First-principles data

formula, symmetry, system, functional, cell volume per atom [A^3/atom], observed
In6AlP7, I-4m2, +4.5% biaxial strain in the (001) plane, MACE-MPA-0 (machine-learned potential), 26.5, -
wurtzite indium antimonide, -, -, PBE+D3, 35.2, InSb (F-43m): volume = 33.98 Å³/atom (diffraction)
cubic lanthanum aluminate, "Pm-3m, cubic", uniaxial [001] strain of -2%, PBE+D3, 10.9, unstrained LaAlO3 (Pm-3m): volume = 11.08 Å³/atom (diffraction)
InAl2PAs2, Imm2, +2.4% biaxial strain in the (010) plane, DFT-PBE, 25.2, -
Zn2SSe, "P-6m2, hexagonal", pressure: 4 GPa, DFT (LDA), 16.2, -
SrSc2HfO6, "R32, rhombohedral", -, MACE-MPA-0 (machine-learned potential), 12.9, -
EuOs2Ga10, "Cmcm, orthorhombic", -, PBE+U, 17.3, -
RuNiGa2, "P4/mmm, tetragonal", -, DFT (LDA), 12.4, -
SnAl4, R-3m, -, DFT-PBE, 19.3, -
WMoRhCo, Pmmm, at 7.5 GPa, PET-OMat-S (machine-learned potential), 13.6, -
WS2 (tungsten disulfide), "P63/mmc, hexagonal", "biaxial ε∥ = +1.5%, (0001) plane", PET-OMAD-S+D3(BJ) (machine-learned potential), 16.9, unstrained WS2 (P63/mmc): volume = 17.68 Å³/atom (diffraction)
Pb3Zr2O7, "I4/mmm, tetragonal", pressure: 12 GPa, revPBE, 14.5, -